Calculated properties

## Ge (C2/m)
PET-OMat-S (machine-learned potential) results
V/N: 19.7 Å3/atom
expt.: Ge (Fd-3m): volume 22.63 Å³/atom (diffraction)

## Ta3TiVC5 (I4mm)
GGA-PBEsol results
V/N: 10.4 Å3/atom

## Ag2Hg6BiSbO12 (R-3)
r²SCAN results
V/N: 15.8 Å3/atom

## Ta4W4Mo3 (C2/m)
r²SCAN results
V/N: 16.5 Å3/atom

## CaPd2In7 (I4/mmm)
GGA-PBEsol results
V/N: 22.6 Å3/atom

## TiNbPdZn (P4mm)
r2SCAN+D3(BJ) results
V/N: 15.5 Å3/atom

## BiSbP2S2 (P1)
r2SCAN+rVV10 results
V/N: 26.8 Å3/atom

## fergusonite LuNbO4
r²SCAN results
V/N: 11.9 Å3/atom

## Ta5RhPt4 (P4/mmm)
MACE-MPA-0 (machine-learned potential) results
V/N: 16.3 Å3/atom

## Sr4LiAg3Te4F4 (I-42m)
r²SCAN results
V/N: 22.6 Å3/atom

## Li4CdN2 (C2/m)
GGA-PBEsol results
V/N: 10.9 Å3/atom

## Ga2Al2PSb3 (Pmm2)
PET-OMat-S (machine-learned potential) results
V/N: 27.6 Å3/atom

## Ba2Ag2AsSb (Amm2)
r²SCAN results
V/N: 29.9 Å3/atom

## MgSn2 (C2/m)
r²SCAN results
V/N: 25.2 Å3/atom

## SrAuP (Immm)
r²SCAN results
V/N: 23.2 Å3/atom

## MnFe2Ni (P-6m2)
PET-OMat-S (machine-learned potential) results
V/N: 10.5 Å3/atom

## TlGaSe2 (I4/mcm)
HSE results
V/N: 26.9 Å3/atom
expt.: volume 26.01 Å³/atom (diffraction)

## Rb2Te5 (C2/m)
MACE-MPA-0 (machine-learned potential) results
V/N: 41.4 Å3/atom

## Sc3FeC4 (Immm)
r²SCAN results
V/N: 11.2 Å3/atom
expt.: volume 11.16 Å³/atom (293 K, diffraction)

## YCuC (P4_2/mmc)
GGA-PBEsol results
V/N: 15.4 Å3/atom

## AgScO2 (C2/m)
GGA-PBEsol results
V/N: 13.6 Å3/atom

## In4AgAu3As8 (P-1)
GGA-PBEsol results
V/N: 21.6 Å3/atom

## Fe2ZnAl (I-4m2)
GGA-PBEsol results
V/N: 12.1 Å3/atom

## PtNiGa (C2/m)
GGA-PBEsol results
V/N: 13.1 Å3/atom